crystal; space group; lab value; method; remark; highest zone-center phonon frequency [cm-1]
ZnCN2 (zinc cyanamide); P42/mmc; -; hybrid DFT (HSE06); without LO-TO splitting; 2314
O5SiSrTi; C2/c; -; DFT (r2SCAN); without LO-TO splitting; 966
cubic cesium lithium molybdate; -; highest zone-centre phonon 925 cm⁻¹ (single crystal, stimulated Raman scattering); DFT (r2SCAN); without LO-TO splitting; 962
BN2Na2Rb; I4/mmm; -; DFT (r2SCAN); without LO-TO splitting; 1676
delafossite copper tantalum nitride; -; -; DFT (r2SCAN); without LO-TO splitting; 795
Be(N3)2 (beryllium azide); P42/m; -; r2SCAN+rVV10; without LO-TO splitting; 2310
InO2Rb; R-3m; -; hybrid DFT (HSE06); without LO-TO splitting; 489
Na2CaSiO4 (sodium calcium orthosilicate); P213; -; DFT (r2SCAN); without LO-TO splitting; 1011